Computed values

- SnS$_2$ (I-42d, #122): PBE (remark: doubtful: it relaxed to a cell whose proportions differ from the given one's by over 8%; without LO-TO splitting) highest Γ-point phonon frequency 341 cm^-1 [experiment: SnS2 (P-3m1): highest zone-centre phonon 339 cm⁻¹ (single crystal, room-temperature far-infrared reflectivity)]